Computed values

## Hf₂CS MAX phase [P6₃/mmc]
GGA-PBEsol results
volume: 14.5 Å³ per atom

## L21 MnCo₂Sb
GGA-PBEsol results
density of states within about 0.2 eV of the Fermi level: 0.721 states/eV per atom
mean Fermi velocity: 2.735 10⁵ m/s
spin polarisation near the Fermi level: -39.82 %
largest spin moment on one atom: 3.442 μB

## Pb₅HgSe₃Te₃ [P3m1]
r²SCAN results
remark: without LO-TO splitting
top optical phonon: 137 cm⁻¹

## Zn₄SSe₂Te [P4̄m2]
PET-OMat-S (machine-learned potential) results
bulk modulus: 54 GPa

## Mg8Cu2AlZn [P422], +1% uniaxial strain along [001], other dimensions held
GGA-PBEsol results
lowest optical phonon at the zone centre (negative if imaginary): 99.86 cm⁻¹

## La₄Sc₄SeS [C2/m]
SevenNet-l3i5 (machine-learned potential) results
energy of formation: -0.57 eV per atom

## Ge₂BO₃Br [P321]
r²SCAN results
remark: doubtful
mean electron mass: 1.16 electron masses

## CuSnBi [F-43m]
GGA-PBEsol results
lowest optical phonon at the zone centre (negative if imaginary): 87.36 cm⁻¹

## Y2RhAgAl4 [Amm2]
GGA-PBEsol results
bulk modulus: 97 GPa

## CdSc₃N [Pm3̄m]
GGA-PBEsol results
remark: without LO-TO splitting
top optical phonon: 441 cm⁻¹

## 27R-carborundum, -1.5% uniaxial strain along [1-100]
MACE-MPA-0 (machine-learned potential) results
energy relative to the unstrained cell: 3.022 meV/atom
uniaxial stress, positive in tension: -6.081 GPa

## Cu₂CdSiSe₂Te₂ [Fmm2]
PET-MAD-S 1.6+D3(BJ) (machine-learned potential) results
energy of formation: -0.32 eV per atom

## Au₂AgZn [Pm]
GGA-PBEsol results
remark: doubtful
mean Fermi velocity: 9.798 10⁵ m/s

## Cd₅STe₄ [R3m]
PET-OMat-S (machine-learned potential) results
volume: 34.2 Å³ per atom

## zinc-blende beryllium telluride
Hartree-Fock results
calculated smallest direct gap: 10.32 eV
experiment: smallest direct gap = 4.2 eV

## Sc₂ZrZn₆ [P6/mmm]
GGA-PBEsol results
lowest optical phonon at the zone centre (negative if imaginary): 103.6 cm⁻¹

## NaLi₃ZrSe₄ [P4̄3m]
HLE16 results
remark: doubtful
hole mass (harmonic mean over directions): 2.535 m_e

## Fe2Co [I4/mmm], at 4 GPa
r²SCAN results
remark: without LO-TO splitting
top optical phonon: 338 cm⁻¹

## La₄Mg₃Ga [R3̄m], +3% uniaxial strain along [1-100]
GGA-PBEsol results
density of states within about 0.2 eV of the Fermi level: 1.042 states/eV per atom
energy relative to the unstrained cell: 4.526 meV/atom
uniaxial stress, positive in tension: 1.597 GPa

## PdAuAgCu [I-4m2]
r²SCAN results
remark: doubtful
density: 12.87 g/cm³

## scheelite-type calcium molybdenum oxide [I4₁/a], +1.5% uniaxial strain along [110]
LDA results
calculated band gap: 3.44 eV
experiment: unstrained CaMoO4 (I41/a): band gap = 4.76 eV (single crystal, optical absorption edge)

## CuAgGe₂N₂O₂ [Pm]
r²SCAN+D3(BJ)-ATM results
mean electron mass: 0.48 electron masses

## MgZn5Te6 [P3m1]
r²SCAN+D3(BJ) results
calculated smallest direct gap: 1.833 eV

## Ca₂Ge₄AsP₃ [Pm], +6.75% shear strain between [010] and [001]
SOGGA results
density of states within about 0.2 eV of the Fermi level: 0.102 states/eV per atom